formula	space group	system	theory	result	experiment
ordered Ga0.4Al0.6N	#44	-	mBJ	computed direct band gap 4.150 eV	Ga0.4Al0.6N (alloy, P63mc): band gap = 5.0 eV (film, 10 K, band-edge photoluminescence peak)
NaInTe2	P-3m1	-	HSE06	computed direct band gap 1.468 eV	-
Sr2MgS3	#164	-	M06-2X	computed direct band gap 6.233 eV	-
ordered Ga0.25Al0.75As0.75Sb0.25	#8	(100) in-plane biaxial strain of -1%	DD-RSH-CAM	computed direct band gap 1.699 eV	-
MgBe2ZnS4	P-42m	-1% biaxial strain in the (001) plane	evGW0@r2SCAN	computed direct band gap 4.838 eV	-
Cd6SeS3Te2	#5	-	CAM-B3LYP	computed direct band gap 4.083 eV	-
Pb2GeSSe2	#107	-	LAK	computed direct band gap 1.287 eV	-
ordered In0.75Ga0.25P	#38	constrained to the In3GaAs4 lattice	r2SCAN+D3(BJ)-ATM	computed direct band gap 0.495 eV	In0.75Ga0.25P (P63mc): band gap = 1.6 eV (nanostructure, 10 K, photoluminescence assigned to band-to-band emission)
AuRhO2	#194	-	PBEsol+U	computed direct band gap 0.917 eV	-
BaBi2O4	#63	-	evGW0@PBEsol	computed direct band gap 2.066 eV	-
Mg2LiGaS4	#121	-	PBEsol	computed direct band gap 3.143 eV	-
scheelite LuVO4	-	[100]–[001] shear strain: +1.5%	TASK	computed direct band gap 3.285 eV	unstrained LuVO4 (I41/amd): band gap = 3.87 eV (luminescence excitation spectra)
Kr	Pm-3n	-	r2SCAN+D3(BJ)	computed direct band gap 7.801 eV	Kr (Fm-3m): band gap = 11.59 eV
ordered In0.25Ga0.75As	#25	(010) in-plane biaxial strain of -0.5%	r2SCAN	computed direct band gap 0.596 eV	In0.25Ga0.75As (alloy, F-43m): band gap = 1.18 eV (film, strained on GaAs, optical measurement)
AgCdIrH6	#216	-	HSE06	computed direct band gap 4.277 eV; directionally averaged hole effective mass (harmonic mean) 0.828 m_e	-
Cs2AgBr	#123	-	GW (G₀W₀@r2SCAN)	computed direct band gap 2.952 eV	-